Within PET-OMat-S (machine-learned potential), Sc5BiSiSe3S2 (space group Cm) is found to have a cell volume per atom of 22 Å³ per atom.
Within PBEsol, ordered Mg$_{0.8}$Hg$_{0.2}$Se (space group R-3m) is found to have a cell volume per atom of 21 Å³ per atom.
Within r²SCAN, the Pd-Ag compound Pd$_{5}$Ag (space group C2/m) is found to have a cell volume per atom of 15 Å³ per atom.
CV$_{2}$ (space group P-3m1) (under uniaxial strain of -2.4% in the [0001] direction) was studied in PET-MAD-S 1.6 (machine-learned potential), where its cell volume per atom equals 11 Å³ per atom. Measurements on unstrained CV2 (Pbcn) find a volume of 10.99 Å³/atom (diffraction).
ordered Mo$_{0.5}$W$_{0.5}$S$_{1.25}$Te$_{0.75}$ (space group P3m1) was studied in r2SCAN+D3(BJ), where its cell volume per atom equals 20 Å³ per atom.
Ba2MnS3 (space group Pnma) was studied in PBEsol (remark: not the ground state), where its cell volume per atom equals 26 Å³ per atom. Experiment gives it a volume of 27.66 Å³/atom (293 K, diffraction).
the Ni-Co-Cu-Al compound NiCo$_{2}$Cu$_{2}$Al (space group Imm2) was studied in PBEsol, where its cell volume per atom equals 11 Å³ per atom.
delafossite cuprous ferrite (space group R-3m) was studied in SevenNet-0 (machine-learned potential), where its cell volume per atom equals 12 Å³ per atom. In the lab, it shows a volume of 11.41 Å³/atom (diffraction).
Within PET-OMAD-S (machine-learned potential), MgAg$_{2}$SiTeSe$_{3}$ (space group Cc) is found to have a cell volume per atom of 26 Å³ per atom.
Pb$_{5}$CdSe$_{3}$Te$_{3}$ (space group P3m1) (under biaxial strain of -1.5% in the (11-20) plane) was studied in PET-MAD-S 1.6 (machine-learned potential), where its cell volume per atom equals 31 Å³ per atom.
ordered Sb$_{2}$S$_{0.5}$Se$_{1.5}$Te (space group R3m) (under biaxial strain of -3% in the (0001) plane) was studied in HSE06+D3, where its cell volume per atom equals 27 Å³ per atom.
the Ni-In compound NiIn$_{5}$ (space group I4/mcm) (under biaxial strain of +1.5% in the (001) plane) was studied in PBEsol, where its cell volume per atom equals 22 Å³ per atom.
YCu$_{2}$GeP (space group I4mm) was studied in HISS, where its cell volume per atom equals 16 Å³ per atom.
NdOI (space group P4/nmm) was studied in r2SCAN+D3(BJ), where its cell volume per atom equals 25 Å³ per atom.
ordered Mg$_{0.75}$Hg$_{0.25}$S (space group P-43m) was studied in PET-OMAD-S (machine-learned potential), where its cell volume per atom equals 23 Å³ per atom.
ordered Hf$_{0.25}$Zr$_{0.25}$Ti$_{0.5}$NiSi (space group Cm) (under uniaxial strain of +1.6% in the [100] direction) was studied in r²SCAN, where its cell volume per atom equals 15 Å³ per atom.